Hf1 Si8 Ti1 V2 in No. 8, on the lattice of HfZr2TiSi8 | PBEsol | N(E) within ~0.4 eV of EF 0.535 states/eV per atom
BST50 in No. 123 | PBEsol | average volume per atom 12 A^3/atom
rutile cobalt(II) fluoride, -3.6% biaxial strain in the (001) plane, other dimensions held | r2SCAN | net spin moment 0.0 μ_B/atom
Rb3NbO8 in I-42m, -1.5% biaxial strain in the (100) plane, other dimensions held | PBE | effective mass of electrons 2.24 mₑ
Ag7 Zn1 in No. 25 | MACE-MPA-0 (machine-learned potential) | formation energy from the elements 0.0 eV atom⁻¹
zinc-blende SnGe | MACE-MPA-0 (machine-learned potential) | average volume per atom 28 A^3/atom
Ba2 O6 Ru1 Ta1 in No. 225 | PET-OMat-S (machine-learned potential) | average volume per atom 14 A^3/atom
Ag3 Au1 in No. 59, +2.4% uniaxial strain along [010] | PBEsol | average volume per atom 17 A^3/atom
Ge1 Hf2 O8 Si1 in No. 82 | AM05 | calculated lowest direct band-gap energy E_dir 4.513 eV
Hg3 Se1 Te2 in No. 156, on the lattice of Cd3SeTe2 | rev-vdW-DF2 | calculated VBM–CBM gap 0.0 eV
W4S3Se5 in P3m1, P3m1 order with 25% unlike pairs | GFN1-xTB (tight binding) | calculated VBM–CBM gap 0.7 eV
N3 Ru2 Zr1 in No. 164 | PBE | ρ 8.345 g/cm^3 | average nearest-neighbor distance 2.098 angstrom | cell parameter a 3.035 angstrom | average Ru-site bond length (6 nearest neighbors) 2.241 angstrom
Ag2 Cl5 Na3 in No. 12 | HSE06@PBE | calculated lowest direct band-gap energy E_dir 4.252 eV
N7 Sc4 Y3 in No. 160 | HSEsol | calculated VBM–CBM gap 0.8 eV
Lu1 Te2 Tl1 in No. 140 | PBEsol | formation energy from the elements -0.7 eV atom⁻¹
Mo3 Te8 W1 in No. 25, +3% shear strain between [010] and [001] | HSE06@PBE | calculated lowest direct band-gap energy E_dir 1.267 eV
Ta1 W3 in No. 166 | EAM (force field) (remark: doubtful: it relaxed to a cell whose proportions differ from the given one's by over 8%) | compression modulus 145 GPa
lithium carbonate in No. 12 | PBE | formation energy from the elements -1.8 eV atom⁻¹; vs experiment: Li2CO3 (C2/c): formation enthalpy = -1200 kJ/mol (thermochemical compilation)
Hf1 N3 Zr2 in No. 164 | r2SCAN | N(E) within ~0.2 eV of EF 0.292 states/eV per atom
AlSb in I-4m2 | r²SCAN+D3(BJ) | N(E) within ~0.2 eV of EF 0.360 states/eV per atom | Fermi-surface average of vF 12.07 10⁵ m/s
4H-silicon carbide in No. 186, -3% uniaxial strain along [0001], other dimensions held | PBEsol | average nearest-neighbor distance 1.854 angstrom | min. Si–1NN distance 1.852 angstrom | maximum distance from Si to its first-shell neighbors 1.874 angstrom
Ag1 B1 P2 S6, isolated sheet | PBE | effective mass of electrons 0.69 mₑ
Ba2 O6 Ti1 Zr1 in No. 123, +0.8% uniaxial strain along [110] | rigid-ion Morse (force field) | average volume per atom 14 A^3/atom
SnPbGe2 in R3m, +1% uniaxial strain along [0001], other dimensions held | PBE | calculated VBM–CBM gap 0.0 eV